Calculated properties

rigid-ion Morse (force field) predicts that high quartz (SiO$_2$) ((10$\bar{1}$0) in-plane biaxial strain of +2%) has a volume of 14.1 Å³ per atom. In experiments on unstrained SiO2 (P6222), the volume is 13.23 Å³/atom (diffraction).
PBEsol predicts that Ge2Bi2SeSTe3 [#8] (P = 8 GPa) has a lattice constant a of 12.74 Å, a lattice constant b of 5.647 Å, a lattice constant c of 8.814 Å, a density of 7.844 g/cm³, a mean distance to the nearest neighbour of 2.681 Å and a shortest distance from Ge to its first shell of neighbours of 2.408 Å.
PBE predicts that double perovskite Sr$_2$CuWO$_6$ (+3% strain along [100], no Poisson relaxation) has a net moment of 0.10 μB per atom.
r²SCAN predicts that Sr2AuP [Cmcm] has an energy of formation of -0.97 eV per atom.
LDA predicts that InP ((001) in-plane biaxial strain of +2%) (remark: without LO-TO splitting) has a top optical phonon of 301 cm⁻¹. In experiments on unstrained InP (zinc blende, F-43m), the highest zone-centre phonon is 302 cm⁻¹ (confocal micro-Raman).
PBEsol gives Hf$_3$TiO$_8$ [Immm, #71] (+2.25% biaxial (001) strain at constant perpendicular cell length) a hole mass (harmonic mean over directions) of 2.098 m_e and a mean in-plane stress, positive in tension of 12.73 GPa.
vdW-DF-C09 predicts that Cu$_2$InAlO$_4$ [P$\bar{3}$m1, #164] (remark: doubtful) has a hole mass (harmonic mean over directions) of 3.528 m_e.
PBE+U gives Li$_2$CrOF$_4$ [Cmcm, #63] a net moment of 0.25 μB per atom.